Simulation summary

Calculations on K7TaAs4 (space group Pmn21) with HSEsol yield an average volume per atom of 31.7 Å³/atom. When it is measured, the volume is 32.23 Å³/atom (diffraction). Calculations on Th3PaO8 (space group P4/mmm) with r²SCAN yield an average volume per atom of 14.4 Å³/atom. With r²SCAN, we obtain for Ti4Nb2HgSb (space group Pmmm) an average volume per atom of 17.8 Å³/atom. Calculations on HgZn3 (space group R-3m) with r²SCAN yield an average volume per atom of 17.1 Å³/atom. Calculations on Ta3NbOs4Ga2 (space group R-3m) with r²SCAN yield an average volume per atom of 15.5 Å³/atom. Calculations on MnO(OH) (space group P21) with r2SCAN+U yield an average volume per atom of 8.4 Å³/atom. Measurements on MnO(OH) (Pnma) find a volume of 8.72 Å³/atom (diffraction). With r2SCAN+U, we obtain for Ba2CoFeO6 (space group P4mm) an average volume per atom of 12.4 Å³/atom. Calculations on SrTiF6 (space group R-3m) with PBE0 yield an average volume per atom of 13.2 Å³/atom. Calculations on LaCuCdAs2 (space group P3m1) with HSE06 yield an average volume per atom of 23.3 Å³/atom. With r2SCAN+rVV10, we obtain for (BrF5)(ClF5) (space group Cm) an average volume per atom of 13.8 Å³/atom. Calculations on Mn4AsF5 (space group C2) with r2SCAN+U yield an average volume per atom of 14.3 Å³/atom. Calculations on KYbF3 (space group Pnma) with PBE yield an average volume per atom of 18.3 Å³/atom. Calculations on CuAl2-type titanium dinitride with PBE yield an average volume per atom of 8.4 Å³/atom. With r²SCAN, we obtain for lithium aluminum tetrafluoride (LiAlF4) (space group I4_1md) an average volume per atom of 9.4 Å³/atom. Calculations on CmF4 (space group Imma) with r²SCAN yield an average volume per atom of 15.0 Å³/atom. With r2SCAN+rVV10, we obtain for CsIO2 (space group Amm2) an average volume per atom of 23.5 Å³/atom. With r2SCAN+U, we obtain for MoReN2F4 (space group Imm2) an average volume per atom of 15.8 Å³/atom. With r²SCAN, we obtain for Hf5CoIn3 (space group P63/mcm) an average volume per atom of 20.7 Å³/atom. With PBE, we obtain for Ta3Ni5 (space group P4/mmm) an average volume per atom of 13.6 Å³/atom. With r²SCAN, we obtain for Ta5Ni2Ge3 (space group Cmc21) an average volume per atom of 15.4 Å³/atom. With r²SCAN, we obtain for CaBeIrO5 (space group C2/c) an average volume per atom of 11.0 Å³/atom. With r²SCAN, we obtain for MnTiN2 (space group P4/mmm) an average volume per atom of 9.4 Å³/atom. Calculations on trithorium tetranitride (Th3N4) (space group R-3m) with PBEsol yield an average volume per atom of 16.5 Å³/atom. Experimentally, it has a volume of 16.94 Å³/atom (diffraction). Calculations on Mn3CuP2 (space group P-4m2) with r²SCAN yield an average volume per atom of 14.9 Å³/atom.